Formula & Space group & Theory & Mean atomic volume [Å3/atom] & lab value \\
\hline
HgGaBS4 & I-4 & r²SCAN+rVV10 & 19.2 & - \\
Co₃Cr₃Se₈ & #166 & r2SCAN meta-GGA & 19.8 & - \\
K4Au2O & I4/mmm & r2SCAN meta-GGA & 31.9 & - \\
AsK₇Te₂ & #194 & DFT (PBE) & 43.5 & - \\
cadmium hydroxide (Cd(OH)₂) & #31 & r²SCAN+D4 & 9.7 & Cd(OH)2 (Cm): volume = 9.85 Å³/atom (diffraction) \\
CaMn3B8O16 & P1 & r²SCAN+U & 8.6 & - \\
CsTcO4 & I41/a & DFT (PBE) & 22.8 & - \\
H₅Ni₂Pt & #119 & r2SCAN meta-GGA & 6.7 & - \\
BaSb₂Sr₂ & #164 & DFT (PBE) & 43.1 & - \\
LuO₄Ru & #8 & r2SCAN meta-GGA & 11.8 & - \\
H₆NaRb₂Y & #225 & DFT (PBE) & 18.9 & - \\
BrLaSe & #166 & r²SCAN+rVV10 & 30.9 & - \\